CdSn4S5 [I4/mmm, tetragonal] | PBEsol | V/N: 23 Å3/atom
MnNi2Al [Fm-3m, cubic], +3% [001] uniaxial strain | SevenNet-0 (machine-learned potential) | V/N: 12 Å3/atom
HfNbCN [P2/m] | r²SCAN+D3(BJ) | V/N: 11 Å3/atom
TiNbO4 [P-4m2], at 3 GPa | MACE-MPA-0 (machine-learned potential) | V/N: 11 Å3/atom
CdZnCl2Br2 [Cm, monoclinic], (100) biaxial strain, ε = +1% | r²SCAN+D3(BJ) | V/N: 25 Å3/atom
ordered Hf0.5Zr0.5Se2 [I-4m2, tetragonal] | PBEsol | V/N: 25 Å3/atom
RbMnTe2 [I-4m2, tetragonal], (100) biaxial strain, ε = +1% | PBE | V/N: 36 Å3/atom
SnSi2 [Imm2, orthorhombic] | PET-OMAD-S (machine-learned potential) | V/N: 24 Å3/atom
ZrNi2 [Fd-3m, cubic] | PBEsol | V/N: 14 Å3/atom [experimental value: volume 13.84 Å³/atom (diffraction)]
BaHgSe2 [R-3m, rhombohedral] | SevenNet-l3i5 (machine-learned potential) | V/N: 46 Å3/atom [experimental value: BaHgSe2 (Pmc21): volume 30.76 Å³/atom (153 K, diffraction)]
SiPdGe [P31m] | PBE | V/N: 17 Å3/atom
WTiSe2Te2 [P3m1] | PBE+D3(BJ) | V/N: 22 Å3/atom